* Hg3CdTe4 in Amm2: HSE06 calculated E_gap 0.45 eV
* Li2TeS3 in P2_1/c: sX-LDA (remark: doubtful: the result may owe much to the strain of another method's geometry) calculated E_gap 1.00 eV; vs experiment: optical gap 1.95 eV (at an unstated temperature, from the optical absorption spectrum)